Relaxed structures from a DFT study of interstitial Cr in Dy2O3 (Ia-3)

They can include metastable forms and reference structures, such as a clean host or a free molecule. Learned potentials proposed many of the starting structures, and made any amorphous part.

A periodic cell (CrDy32O48, charge +1, net moment 5 μB), relaxed in DD-RSH-CAM:
81
Lattice="0 0 -10.5989 0 10.5989 0 10.5989 0 0" pbc="T T T"
Dy 0.001 5.283 -10.582
Dy 5.296 10.583 -10.588
O 3.798 1.363 -9.554
O 6.764 3.903 -9.575
O 1.512 6.66 -9.543
O 9.068 9.211 -9.496
O 9.541 1.508 -9.222
O 1.047 3.791 -9.216
O 6.378 6.805 -9.224
O 4.227 9.088 -9.226
O 6.659 1.053 -9.092
O 3.922 4.254 -9.103
O 9.217 6.378 -9.076
O 1.376 9.569 -9.119
Dy 5.267 2.636 -8.293
Dy 0.118 7.953 -8.285
Dy 2.978 0.008 -7.95
Dy 7.599 5.163 -7.961
Dy 8.284 0.114 -7.926
Dy 2.306 5.269 -7.937
Cr 7.941 7.937 -7.943
Dy 0.016 2.641 -7.594
Dy 5.166 7.923 -7.602
O 1.362 1.023 -6.784
O 9.223 4.224 -6.795
O 3.908 6.308 -6.768
O 6.665 9.498 -6.811
O 4.237 1.487 -6.671
O 6.341 3.769 -6.666
O 1.057 6.788 -6.661
O 9.505 9.072 -6.663
O 6.814 6.665 -6.392
O 9.118 1.375 -6.312
O 1.485 3.915 -6.333
O 3.771 9.216 -6.344
Dy 2.64 2.296 -5.286
Dy 7.948 2.975 -5.275
Dy 5.304 5.28 -5.288
Dy 10.586 5.293 -5.299
Dy 2.64 7.589 -5.269
Dy -0.001 10.577 -5.285
Dy 5.283 10.594 -5.305
Dy 7.928 8.283 -5.168
O 6.783 1.358 -4.262
O 3.806 3.916 -4.257
O 9.09 6.656 -4.23
O 1.492 9.211 -4.238
O 1.034 1.479 -3.918
O 9.552 3.795 -3.92
O 4.26 6.779 -3.925
O 6.311 9.114 -3.909
O 3.918 1.029 -3.805
O 6.67 4.235 -3.796
O 1.366 6.327 -3.801
O 9.22 9.539 -3.773
Dy 5.285 2.636 -2.989
Dy 0.012 7.932 -2.98
Dy 7.592 0.013 -2.642
Dy 2.986 5.28 -2.648
Dy 8.291 5.265 -2.647
Dy 2.298 10.597 -2.64
Dy -0.001 2.642 -2.3
Dy 5.272 7.944 -2.308
O 9.213 1.043 -1.493
O 1.365 4.248 -1.483
O 6.663 6.338 -1.515
O 3.918 9.549 -1.488
O 6.33 1.483 -1.368
O 4.25 3.798 -1.37
O 9.572 6.763 -1.379
O 1.024 9.097 -1.363
O 3.791 6.665 -1.05
O 6.792 9.22 -1.059
O 1.478 1.361 -1.032
O 9.1 3.92 -1.026
Dy 7.955 7.594 -0.12
Dy 7.934 2.302 -0.013
Dy 2.644 2.982 -0.002
Dy 5.284 5.299 -0.003
Dy 2.644 8.287 -0.019
Dy 10.579 10.596 -0.001
